DFT results

[vdW-DF-cx] tetragonal Sc₂GaAlN₄ in P4/mmm: theoretical Eg^dir = 0.767 eV
[DFT-LDA] rhombohedral Fe₃GaO₆ in R3, (0001) plane strained biaxially by -1%: largest on-site spin moment = 3.600 μ_B
[r2SCAN+D3(BJ)] monoclinic ruthenium tetroxide (RuO₄) in C2/c, (100) plane strained biaxially by -0.75%: E_strain = 0.420 meV atom⁻¹, average in-plane stress (tensile positive) = -0.273 GPa
[EAM (force field)] monoclinic Au₃Ag₅ in Pm, under uniaxial strain of -2% in the [100] direction: average volume per atom = 16.9 Å3/atom
[PET-OMAD-S (machine-learned potential)] chalcopyrite CuAlS2 in I-42d: average volume per atom = 18.0 Å3/atom [lab value: volume = 18.57 Å³/atom (diffraction)]
[DFT-LDA] SnC in P63mc, started as P63mc (form 2) (remark: doubtful: it includes the strain energy of another functional's geometry): formation energy = 0.84 eV atom⁻¹
[PET-OMat-S (machine-learned potential)] hexagonal CaMg₉Co₂ in P6/mmm: formation energy = 0.07 eV atom⁻¹
[DFT (r2SCAN)] AcI3 in P63/m: theoretical Eg^dir = 3.324 eV